Simulation summary

hybrid DFT (HSE06) run on trigonal ordered InP0.5Sb0.5 (space group P3m1), (11-20) surface plane, 4.4 Å thick layer finished: ionization energy = 5.6 eV
DFT (r2SCAN) run on monoclinic TiGeSi (space group P2/c) finished: electronic density of states near the Fermi level (within about 0.4 eV) = 0.330 states/eV per atom
DFT-PBE run on gallium(III) antimonide-I, (110) surface plane, 6.6 Å thick layer finished: E_vac − E_CBM = 4.5 eV; vs observed: electron affinity = 4.06 eV (single crystal, (110) face, photoelectric threshold minus gap)
HSE06@PBE run on Mo2S3Se (space group P3m1), neutral O interstitial, 24-atom cell finished: calculated width of the largest electronic gap close to E_F = 0.939 eV, calculated electronic gap between occupied and empty levels = 0.939 eV; vs observed: Mo2S3Se (alloy, P63/mmc): optical gap = 1.79 eV (1 layer, photoluminescence)
DFT (LDA) run on tetragonal Sn2Ag2Sr (space group I4/mmm), neutral Sn vacancy, supercell size: 25 atoms finished: average nearest-neighbor outward relaxation at the defect site = -0.636 Å, maximum displacement of a host atom from its unrelaxed position = 1.276 Å
DFT-PBEsol run on trigonal ordered HgS0.5Se0.5 (space group P3m1), (11-20) surface plane, 6.4 Å thick layer finished: E_surf = 0.2 J/m^2
DFT-PBE run on L10 FeNi, (110) surface plane, 10.7 Å thick layer finished: total magnetic moment per atom = 1.7 μ_B/atom
DFT-PBE run on ε-FeSi-type nickel monosilicide finished: electronic density of states near the Fermi level (within about 0.2 eV) = 0.342 states/eV per atom
PBE+D3(BJ) run on orthorhombic As (arsenic) (space group Cmce), neutral As vacancy, supercell size: 24 atoms, reference: pure elements finished: formation energy E_f = 1.5 eV
DFT-PBE run on tetragonal Ga3As2Sb (space group I-4m2), (100) surface plane, 8.4 Å thick layer finished: nearest-neighbor distance averaged over all atoms = 2.519 Å, extent of the slab's atomic coordinates along the surface normal = 6.909 Å, shortest interatomic contact = 2.467 Å
PBE+rVV10L run on trigonal NbTaTiC3 (space group P3m1) finished: electronic density of states near the Fermi level (within about 0.4 eV) = 0.325 states/eV per atom
DFT-PBEsol run on monoclinic ordered Hf0.25Zr0.25Ti0.5O2 (space group Cm) finished: heat of formation = -3.3 eV per atom
DFT-PBE run on orthorhombic ordered Al0.5Ga0.5Sb0.5As0.5 (space group Pmm2) finished: density ρ = 4.547 g/cc, nearest-neighbor distance averaged over all atoms = 2.558 Å, average distance between Al and its 4 nearest neighbours = 2.590 Å, average distance between Ga and its 4 nearest neighbours = 2.596 Å
DFT (LDA) run on Hf3SSe5 (space group Cm) (remark: doubtful: it includes the strain energy of another functional's geometry) finished: heat of formation = -1.4 eV per atom
DFT-PBE run on B2 AlSc, substitutional Ta on the Sc site, 1 in every 16 substituted (remark: doubtful: it includes the strain energy of another functional's geometry) finished: ΔE_sub = 1.5 eV
DFT (LDA) run on rhombohedral ordered Sn0.25Si0.75 (space group R-3m), substitutional In on the Sn site, 1 in every 8 substituted finished: electronic density of states near the Fermi level (within about 0.4 eV) = 0.100 states/eV per atom
DFT-PBE run on tetragonal ordered InP0.25As0.75 (space group I-42m), neutral antisite As on the P sublattice, supercell size: 32 atoms finished: average nearest-neighbor outward relaxation at the defect site = 0.065 Å, maximum displacement of a host atom from its unrelaxed position = 0.065 Å
PBE+D3(BJ) run on monoclinic Mo3TaS6Se2 (space group Pm), substitutional As on the S site (site 1 of 6), doped with 16.7% arsenic finished: electronic density of states near the Fermi level (within about 0.4 eV) = 0.366 states/eV per atom
r²SCAN+D4 run on In6Se3Te2S (space group Cm) finished: average volume per atom = 32 A^3/atom
DFT-PBEsol run on triclinic Mo2WZr3N6 (space group P1), neutral antisite W on the Mo sublattice (site 2 of 2), supercell size: 36 atoms, reference: pure elements finished: formation energy E_f = 0.5 eV
DFT-PBE run on fcc nickel, (001) surface plane, 10.4 Å thick layer finished: electronic density of states near the Fermi level (within about 0.2 eV) = 1.624 states/eV per atom, degree of spin polarisation around E_F = -80.46 %, highest spin magnetic moment among all atomic sites = 0.766 Bohr magnetons
PBE+D3(BJ) run on trigonal ordered HfS1.5Se0.5 (space group P3m1), neutral Se vacancy, supercell size: 24 atoms (remark: doubtful: the moment doesn't fit the electron count, so bands are partly filled on this k-mesh) finished: calculated width of the largest electronic gap close to E_F = 0.493 eV, calculated electronic gap between occupied and empty levels = 0.000 eV
rev-vdW-DF2 run on Mo2SSeTe2 (space group P3m1), neutral S-on-Se antisite (site 1 of 2), 36-atom cell, from the pure elements finished: formation energy E_f = -0.4 eV
DFT-PBE run on TeO3 (space group Pnma), (100) surface, 13.2 Å film finished: nearest-neighbor distance averaged over all atoms = 1.906 Å, extent of the slab's atomic coordinates along the surface normal = 13.82 Å, shortest interatomic contact = 1.780 Å
PET-OMat-S+D3(BJ) (machine-learned potential) run on HfSnS2Se2 (space group Pm) finished: incompressibility = 34 GPa
SevenNet-l3i5 (machine-learned potential) run on orthorhombic CoB (cobalt monoboride) (space group Cmcm), (010) surface plane, 3.6 Å thick layer finished: E_surf = 2.2 J/m^2
DFT (LDA) run on orthorhombic ordered ZnSe0.5Te0.5 (space group Pmn2_1), (100) surface plane, 8.3 Å thick layer finished: E_vac − E_CBM = 3.8 eV
MACE-MPA-0 (machine-learned potential) run on Ba3ZrSn2O9 (space group P-3m1) finished: heat of formation = -2.7 eV per atom
DFT-PBE run on rhombohedral ScLuY2O6 (space group R3), substitutional Ca on the Y site (site 2 of 2), 1 in every 8 substituted finished: lattice parameter a = 5.668 Å, lattice parameter c = 14.75 Å, ⟨d_NN⟩ (dopant site, 6-fold coordination) = 2.392 Å, change in cell volume per atom = 0.237 %
DFT-PBEsol run on tetragonal NbTi (space group I4_1/amd), (110) surface plane, 6.8 Å thick layer finished: workfunction = 4.6 eV
PBE+D3(BJ) run on tetragonal Pd5ScI2 (space group I4/mmm), free-standing 2D crystal, 2 ML finished: electronic density of states near the Fermi level (within about 0.2 eV) = 0.494 states/eV per atom
DFT-PBE run on orthorhombic SnPbSSe (space group Pmm2), substitutional Ga on the Pb site, doped with 25% gallium finished: lattice parameter a = 4.174 Å, b lattice parameter = 5.976 Å, lattice parameter c = 4.346 Å, ⟨d_NN⟩ (dopant site, 6-fold coordination) = 2.949 Å, change in cell volume per atom = -4.109 %